formula  space group  system  experiment  functional  remark  result
CsGeAs  P3m1, trigonal  -  -  PET-OMat-S (machine-learned potential)  -  incompressibility 25 GPa
copper nitride  Pm-3m, cubic  +3% uniaxial strain parallel to [111]  Cu3N (cubic anti-ReO3, Pm-3m): highest zone-centre phonon 629.1 cm⁻¹ (film, FTIR reflectivity and transmissivity)  r2SCAN  without LO-TO splitting  maximum zone-center phonon frequency (no LO-TO splitting) 673 cm⁻¹
Ca2La4Sn2CN  I4/mmm, tetragonal  -  -  WC  -  electronic DOS in a window of about ±0.2 eV centered on the Fermi energy 0.324 states/eV per atom
Ti2RuNiAl2  P-6m2, hexagonal  -  -  PET-OMat-S (machine-learned potential)  -  VRH shear modulus G 26.84 GPa; VRH Young's modulus 75.84 GPa; stiffness matrix element C11 229.8 GPa; stiffness matrix element C12 135.1 GPa; stiffness matrix element C13 104.4 GPa; stiffness matrix element C33 178.3 GPa
GeSiC2  P-6m2  at 3 GPa  -  rev-vdW-DF2  -  theoretical E_g (direct) 1.455 eV
AgCuZnSiTe4  I-4, tetragonal  -  -  PET-OMAD-S (machine-learned potential)  -  lowest ω_opt(Γ) (< 0 if imaginary) 44.29 cm⁻¹
diplatinum silicide  I4/mmm, tetragonal  +1% uniaxial strain parallel to [001]  -  r2SCAN  -  electronic DOS in a window of about ±0.2 eV centered on the Fermi energy 0.231 states/eV per atom; average Fermi velocity 11.45 10⁵ m/s; intraband plasma frequency ω_p (isotropic average) 7.448 eV; Drude plasma frequency for light polarized in the basal plane 6.239 eV; intraband plasma energy for polarisation parallel to the c axis 9.410 eV; direction-averaged ρλ 10.89 10⁻¹⁶ Ω m²
Sr2CdAs2  Cmc21, orthorhombic  -  -  r2SCAN+D4+SOC  doubtful: it includes the strain energy of another functional's geometry  ΔH_f -1.14 eV/atom
BaSrNi2Si2  P4mm, tetragonal  -  -  r2SCAN  -  ΔH_f -0.52 eV/atom
Rb2ZrCl2Br4  C2/m, monoclinic  +1% uniaxial strain parallel to [010]  -  PBEsol  without LO-TO splitting  maximum zone-center phonon frequency (no LO-TO splitting) 306 cm⁻¹
VIrPd  P63/mmc  -  -  SevenNet-0 (machine-learned potential)  -  V/N 14.4 Å³/atom
TiGeO4  I-4m2, tetragonal  biaxially strained by +1% in the (001) plane  -  PBEsol  -  strain-induced change in total energy 1.797 meV atom⁻¹; direction-averaged in-plane stress σ_ip (positive for tension) 2.818 GPa